Crystal	Space group	System	Method	Result	expt.
ordered Cs0.5K0.5SbO2	No. 5	-	DFT-r2SCAN	theoretical direct band gap 2.767 eV	-
YGaCO	P63mc	-	DFT-r2SCAN	theoretical direct band gap 2.938 eV	-
Be3Zn5S7Se	P3m1	-	DFT-HSE06	theoretical direct band gap 3.161 eV	-
Na2BaP2	No. 139	-	DFT-HSE06	theoretical direct band gap 0.998 eV	-
CdS	P63mc	at 3 GPa	DFT-HSE06	theoretical direct band gap 2.318 eV	CdS (cubic, F-43m) at ambient pressure: band gap 2.41 eV
Cs2Rb2BeAsP	No. 160	(0001) in-plane biaxial strain of +0.75%	DFT-HSE06	theoretical direct band gap 1.611 eV	-
ordered Hf0.5Ti0.5GeO4	No. 8	-	HSE03	theoretical direct band gap 4.353 eV	-
discandium trisulfide (Sc2S3)	No. 12	-	DD-r2SCANH	theoretical direct band gap 2.533 eV	Sc2S3 (Fddd): band gap 2.8 eV
ordered Ba0.5Ca0.5As	No. 187	-2% axial strain in the [1-100] direction	DFT-HSE06	theoretical direct band gap 1.013 eV; strain energy per atom 2.384 meV atom⁻¹; uniaxial tensile stress (negative in compression) -1.194 GPa	-
2H-ScCuO2	No. 194	uniaxial [1-100] strain of -3%, laterally clamped	HSE12	theoretical direct band gap 4.164 eV	unstrained ScCuO2 (3-layer polytype, R-3m): optical gap 3.88 eV (powder, UV-vis absorption spectra)
CdMgSTe	Pmm2	-1.5% biaxial strain in the (100) plane	DFT-PBEsol	theoretical direct band gap 0.968 eV	-
AgGaSe2O8	C2/m	on the lattice of AgAlSe2O8	GAM	theoretical direct band gap 1.858 eV	-